Simulation summary

## LaPtAsO6 (P312)
GW (G₀W₀@HSE06) results
computed band-gap energy: 5.1 eV

## ruarsite (AsRuS)
B1WC results
computed direct band gap: 2.119 eV

## BaO6WZr (P312, trigonal)
HSE06 results
lowest optical phonon frequency at Γ (imaginary shown as negative): 48.22 cm^-1

## Al3PtTa2 (R-3m, rhombohedral)
EAM (force field) results
remark: doubtful: it relaxed to a cell whose proportions differ from the given one's by over 8%
single-crystal elastic constant C44: 33.57 GPa
Voigt-Reuss-Hill Poisson ratio ν_VRH: 0.387
longitudinal sound velocity v_l (polycrystalline): 4.099 km s⁻¹
shear sound speed (polycrystalline): 1.761 km s⁻¹
Debye temperature from elastic wave velocities: 231.0 K

## H6HfK2 (P-62m, hexagonal), +1.5% isotropic strain within the (0001) plane
PBEsol results
computed band-gap energy: 3.7 eV

## MgBiSbF12 (P1), -1.5% biaxial strain in the (001) plane
r2SCAN+D3(BJ) results
longest F bond length in the first coordination shell: 2.070 Å
out-of-plane strain normal to (001): 1.154 %

## ordered MoAs0.4P0.6 (P-6m2, hexagonal)
PET-OMat-S (machine-learned potential) results
lowest optical phonon frequency at Γ (imaginary shown as negative): 87.91 cm^-1

## LuAuSi (P63mc)
HSE06 results
volume: 19 A^3/atom
observed: LuAuSi (P-6m2): volume = 18.79 Å³/atom (diffraction)